First-principles data

We ran HSE06 on LaBiO4 (space group P2/c) and found that its calculated smallest valence-to-conduction band separation at the same k-point is 2.36 eV and its bandgap calculated with spin–orbit coupling (SOC) is 2.37 eV.

When CsScTeSe (space group P63mc) is calculated with HSE06, the calculated smallest valence-to-conduction band separation at the same k-point is 2.30 eV and the bandgap calculated with spin–orbit coupling (SOC) is 1.36 eV.

We ran HSE06 on SrHgCd2GeS6 (space group Cc) and found that its calculated smallest valence-to-conduction band separation at the same k-point is 2.83 eV and its density ρ is 4.51 g cm⁻³.

We ran HSE06 on Ba2C3 (space group C2/m) and found that its calculated smallest valence-to-conduction band separation at the same k-point is 0.77 eV and its bandgap calculated with spin–orbit coupling (SOC) is 0.77 eV.

We ran HSE06 on HgSn6As2 (space group Fd-3m) and found that its calculated smallest valence-to-conduction band separation at the same k-point is 1.05 eV and its bandgap calculated with spin–orbit coupling (SOC) is 0.88 eV.

In experiments on GeAs (monoclinic layered, C2/m), the band gap is 0.8 eV (single crystal, 77 K, scanning tunnelling spectroscopy). When germanium monoarsenide (GeAs) (space group P63/m) is calculated with HSE06, the calculated smallest valence-to-conduction band separation at the same k-point is 1.98 eV.

We ran HSE06 on yttrium oxytelluride (Y2O2Te) (space group P-3m1) and found that its calculated smallest valence-to-conduction band separation at the same k-point is 1.62 eV.

When NaInP2S6 (space group R3) is calculated with HSE06, the calculated smallest valence-to-conduction band separation at the same k-point is 3.35 eV and the bandgap calculated with spin–orbit coupling (SOC) is 2.97 eV.